First-principles data

Ni₂FeTaO₆ in R3, #146, phosphorus replacing oxygen (P_O) (site 1 of 2), substituted fraction x = 1/24 | HSE06 (remark: doubtful) | calculated widest gap near the Fermi level: 1.513 eV
AuCuAg₂ in P4/mmm, #123 | OFR2 (remark: doubtful: it includes the strain energy of another functional's geometry) | energy of mixing from AuCu3 and AuAg3 in the Pm-3m structure: 59.27 meV/atom
BaLaCuS₃(010) surface in P2₁/m, #11, 6.1 Å thick layer | AM05 (remark: doubtful: it includes the strain energy of another functional's geometry) | surface energy: 0.80 J/m²
WIr3 in Pmmn, (100) surface, 8.7 Å film | HSE06 | calculated band gap: 0.00 eV
LaY₅As₆ in C2/m, #12, neutral interstitial helium atom (Heᵢ), calculated in a cell of 36 atoms | r2SCAN+SOC | density of states within about 0.4 eV of the Fermi level: 0.073 states/eV per atom
Sc₃Cu₄Si₂(101̄0) surface in P6̄2m, #189, 5.5 Å thick layer | vdW-DF2 | work function: 3.81 eV
Cd4HgS4Se in Cm, neutral S vacancy (site 1 of 4), 30-atom cell, from the pure elements | optB88-vdW (remark: doubtful: it includes the strain energy of another functional's geometry) | formation energy: 2.57 eV
rhombohedral neodymium oxyfluoride(0001) surface, 6.5 Å thick layer | HSE06 | calculated band gap: 5.13 eV
SrCaScAg₄Ge₃ in I2₁2₁2₁, #24 | HSE06 | density of states within about 0.4 eV of the Fermi level: 0.355 states/eV per atom
Ag₂TlAlS₄ in I4̄, #82, mercury replacing silver (Hg_Ag) (site 1 of 2), substituted fraction x = 1/8 | r2SCAN | lattice constant a: 5.848 Å | lattice constant c: 11.11 Å | mean distance from the doped site to its 4 nearest neighbours: 2.581 Å | change in volume per atom: 1.726 %
Pb₅SSe₂Te₂(010) surface in C2/m, #12, 4.4 Å thick layer | WC | electron affinity: 3.23 eV
La₃Al₄Ge₂(010) surface in C2/m, #12, 6.5 Å thick layer | HSE06 | calculated band gap: 0.00 eV
Pt3Ag2 in R-3m, (0001) surface, 11.7 Å film | PET-OMat-S (machine-learned potential) | surface energy: 1.03 J/m²
Ta₃NbTi₂C₆ in P3m1, #156, neutral tantalum vacancy defect (Vac_Ta) (site 1 of 3), 48-atom supercell, elemental reference states | HSE06 (remark: doubtful: it includes the strain energy of another functional's geometry) | formation energy: 4.84 eV
Cd₂OSe(110) surface in Cmc2₁, #36, 7.2 Å thick layer | PBEsol (remark: doubtful: the cells may differ in a second way, such as a distortion that only some of them made, so their differences needn't come from the stated change) | calculated band gap: 1.21 eV
MgCN₂ (magnesium cyanamide) in R3̄m, #166, arsenic replacing nitrogen (As_N), substituted fraction x = 1/32 | HSE06 | calculated widest gap near the Fermi level: 4.066 eV | calculated gap between filled and empty levels: 4.066 eV
LiBC₂O₄F₂ in Cmcm, #63, chlorine replacing oxygen (Cl_O) (site 1 of 2), substituted fraction x = 1/16 | r2SCAN+D3(BJ) | calculated widest gap near the Fermi level: 2.711 eV | calculated gap between filled and empty levels: 1.369 eV
BaCrO₄ (barium chromate) in I4₁/amd, #141 | PBEsol | elastic constant C11: 97.01 GPa | elastic constant C12: 13.18 GPa | elastic constant C13: 35.03 GPa | elastic constant C33: 166.7 GPa | elastic constant C44: 16.35 GPa
Sc₅TiIn₆(001) surface in Immm, #71, 6.6 Å thick layer | r2SCAN | surface energy: 1.06 J/m²
Sn₂ZnO₃ in Pmmn, #59, neutral oxygen vacancy defect (Vac_O) (next to 3 Sn and 1 Zn), 24-atom supercell, elemental reference states | rVV10 | formation energy: 3.48 eV
Ni₂AlO₄ in I4₁/amd, #141, silicon replacing aluminum (Si_Al), substituted fraction x = 1/4 | mBEEF | density of states within about 0.4 eV of the Fermi level: 0.363 states/eV per atom | spin polarisation near the Fermi level: 94.92 % | net spin moment of the cell: 13 μB | largest spin moment on one atom: 1.452 μB
Ga₃Al₄N₇ in C2/m, #12, neutral gallium vacancy defect (Vac_Ga) (site 2 of 2), calculated in a cell of 42 atoms | BEEF-vdW (remark: doubtful: the moment doesn't fit the electron count, so bands are partly filled on this k-mesh) | net spin moment of the cell: 2.168 μB | largest spin moment on one atom: 0.152 μB
TaMo₂C(112̄0) surface in P6₃/mmc, #194, 7.5 Å thick layer | PBEsol | density of states within about 0.2 eV of the Fermi level: 0.855 states/eV per atom
In5N4P in R3m, (11-20) surface, 5.4 Å film | HSE06 (remark: doubtful: it includes the strain energy of another functional's geometry) | surface energy: 1.05 J/m²
BaSr₃Pd(110) surface in Cmc2₁, #36, 14.8 Å thick layer | PET-MAD-S 1.6 (machine-learned potential) (remark: doubtful: the cells may differ in a second way, such as a distortion that only some of them made, so their differences needn't come from the stated change) | surface energy: 0.47 J/m²
Ba3Y4O9 in R3, Eu substituting for Y (site 2 of 4), 1 in 8 | MACE-MPA-0+D3(BJ) (machine-learned potential) | substitution energy: 2.00 eV
CdZnSeTe in I212121 | HISS+SOC | calculated widest gap near the Fermi level: 1.697 eV | calculated gap between filled and empty levels: 1.697 eV
VMn₂Ga in Fm3̄m, #225 | r2SCAN (remark: doubtful) | density of states within about 0.4 eV of the Fermi level: 0.464 states/eV per atom | spin polarisation near the Fermi level: 2.86 % | largest spin moment on one atom: 3.381 μB; vs experiment: ordered moment -1.28 μB (for Mn, 295 K, neutron diffraction at room temperature)
CsHg2GaTe4 in I222, (001) surface, 14.1 Å film | PBEsol | ionization energy: 5.29 eV
VCrPd₆ in P4/mmm, #123, nickel replacing palladium (Ni_Pd) (next to 4 Cr and 8 Pd), substituted fraction x = 1/24 | PBEsol | lattice constant a: 3.836 Å | lattice constant c: 7.619 Å | mean distance from the doped site to its 12 nearest neighbours: 2.691 Å | change in volume per atom: -0.909 %
Rb₂KPdF₆ in I4/m, #87, neutral fluorine self-interstitial (Fᵢ), calculated in a cell of 30 atoms | r2SCAN | largest shift of a host atom: 0.844 Å
MgZn₇S₇Se in P3m1, #156 | HSE06 | calculated widest gap near the Fermi level: 2.830 eV | calculated gap between filled and empty levels: 2.830 eV